Task: estimate the r2SCAN result for orthorhombic Zn2AlIr6Nb3Ca3 [F222].
Answer: mean Zn–neighbor distance (4 nearest neighbors) 2.591 Å

Q: What does r2SCAN give for a neutral Au-site vacancy in cubic AuNi4Ti [F-43m] (24-site supercell)?
A: The DOS within ~0.4 eV of E_F is 0.798 states/eV per atom.

Task: estimate the r2SCAN result for the (10-10) surface of MnNi5 [P-62m] (7.4 Å film).
Answer: DOS within ~0.2 eV of E_F 0.804 states/eV per atom, near-E_F spin polarization -51.10 % and largest local magnetic moment (spin contribution) 3.643 μ_B

Q: What does rVV10 give for vanadium on the Te site in monoclinic TeO2 (tellurium dioxide) [C2/c] (substituted fraction x = 1/8)?
A: The net μ_spin per cell is 1 μ_B and the largest local magnetic moment (spin contribution) is 0.743 μ_B.

Task: estimate the r2SCAN result for a neutral Pt-site vacancy (site 1 of 4) in orthorhombic Pt2GeSi [Pmc2_1] (32-site supercell).
Answer: DOS within ~0.4 eV of E_F 0.252 states/eV per atom

Task: estimate the r2SCAN result for the (100) surface of SrPtGe3 [I4mm] (9.0 Å film).
Answer: average distance from each atom to its closest neighbor 2.642 Å, height difference between the highest and lowest nuclei in the film 7.074 Å and minimum interatomic distance 2.427 Å

Task: estimate the PBEsol result for a substitutional Pt atom in bcc niobium (substituted fraction x = 1/32).
Answer: substitution energy E_sub -1.8 eV

Task: estimate the MACE-MPA-0 (machine-learned potential) result for trigonal Ta3HfC2 [P-3m1].
Answer: single-crystal elastic constant C44 58.26 GPa and ν_H 0.317

Task: estimate the PBEsol result for a neutral Fe-site vacancy (site 2 of 6) in orthorhombic CoFe14Mn [Cmmm] (32-site supercell).
Answer: average outward displacement of the defect's nearest neighbors -0.064 Å and displacement d_max of the most displaced host atom 0.072 Å

Task: estimate the PET-OMAD-S (machine-learned potential) result for Ge substituting for Si (site 2 of 2) in BaSi2 [C2/m] (1 in 16).
Answer: substitution energy E_sub -0.1 eV

Task: estimate the LDA result for Cu2GeS3 [Cmc21] (remark: doubtful).
Answer: hole effective mass (harmonic mean over directions) 0.855 mₑ

Task: estimate the HSE06 result for a (010)-oriented surface of triclinic Nb2Cu3O8 [P-1] (14.4 Å thin film) (remark: not the ground state).
Answer: net spin moment 0.2 μ_B/atom

Q: What does DD-PBE0 give for P on the O site (5-fold site) in orthorhombic ZrCa2O4 [Pbam] (substituted fraction x = 1/16) (remark: doubtful)?
A: The calculated largest energy gap near the Fermi level is 2.321 eV.

Q: What does PBEsol give for a neutral Ge vacancy in Y3PtAl3Ge2 [P-62m] (27-atom cell, from the pure elements)?
A: The defect formation energy is 2.3 eV.

Q: What does PET-MAD-S 1.6 (machine-learned potential) give for a (001)-oriented surface of orthorhombic AlY3Se2 [Immm] (6.3 Å thin film)?
A: The surface energy per unit area is 1.0 J m-2.

Q: What does BLYP give for a neutral Na-site vacancy in monoclinic Bi2LaLi2Na [C2/m] (24-site supercell)?
A: The calculated largest energy gap near the Fermi level is 0.583 eV and the calculated HOMO-LUMO gap is 0.000 eV.

Q: What does PBEsol give for a neutral Fe-site vacancy (next to 4 Fe, 2 Ni and 6 Pt) in orthorhombic NiPt5Fe6 [Immm] (36-site supercell)?
A: The average outward displacement of the defect's nearest neighbors is -0.018 Å and the displacement d_max of the most displaced host atom is 0.082 Å.

Q: What does HSE06 give for orthorhombic AgSbSe [Pnma]?
A: The median photon energy of the optical transitions is 3.469 eV.

Q: What does HSE06 give for a (110)-oriented surface of tetragonal Cu4PdPt4 [I4/mmm] (11.3 Å thin film)?
A: The DOS within ~0.2 eV of E_F is 0.410 states/eV per atom.

Task: estimate the r2SCAN result for a neutral Ba-site vacancy in tetragonal InSrBa2O [P4/mmm] (40-site supercell).
Answer: DOS within ~0.4 eV of E_F 0.645 states/eV per atom

Q: What does r2SCAN give for Pd5Ag [P4/mmm]?
A: The lattice parameter a is 2.775 Å and the length of lattice vector c is 11.91 Å.

Q: What does r2SCAN give for Sn substituting for Ga (site 1 of 7) in Ga7AlP2Sb6 [R3m] (14.3% Sn)?
A: The ⟨d⟩ from the doped site to its 4 NNs is 3.048 Å and the change in average atomic volume is 1.461 %.

Task: estimate the OFR2 result for monoclinic In4Sb4SeS3 [Cm].
Answer: hole effective mass (harmonic mean over directions) 1.028 mₑ

Q: What does HSE06 give for a neutral Pt-site vacancy in monoclinic Au3Pt [C2/m] (32-site supercell)?
A: The DOS within ~0.4 eV of E_F is 0.217 states/eV per atom.

Q: What does LDA give for a sheet of monoclinic Mo2WSSe5 [Cm] (1 ML)?
A: The hole effective mass (harmonic mean over directions) is 0.558 mₑ.

Q: What does SevenNet-0 (machine-learned potential) give for a neutral As-site vacancy (next to 2 Al and 2 In) in orthorhombic AlGa2InAs4 [Pmm2] (32-atom cell, chemical potentials of the pure elements)?
A: The defect formation energy is 2.2 eV.

Task: estimate the r2SCAN result for a sheet of monoclinic PtMnSe4 [C2/m] (1 ML) (remark: not the ground state).
Answer: largest local magnetic moment (spin contribution) 3.333 μ_B

Q: What does r2SCAN give for O substituting for N in InGa3N2As2 [Cmm2] (1 in 8)?
A: The DOS within ~0.4 eV of E_F is 0.087 states/eV per atom.

In the lab, Sr5Ge3 (I4/mcm) shows a = 8.134, c = 15.771 Å (298 K, diffraction).
Task: estimate the r2SCAN result for tetragonal Sr5Ge3 [I4/mcm].
Answer: lattice parameter a 8.157 Å and length of lattice vector c 15.81 Å

Task: estimate the mTASK result for tetragonal Ag2MgSiS4 [I-42m].
Answer: calculated bandgap 3.4 eV

Q: What does r²SCAN+rVV10 give for FeAsSe [P21/c]?
A: The formation energy per atom is -0.2 eV atom⁻¹.

Task: estimate the WC result for a (10-11)-oriented surface of trigonal Be2MgN2 [P-3m1] (13.6 Å thin film).
Answer: CBM depth below vacuum 1.2 eV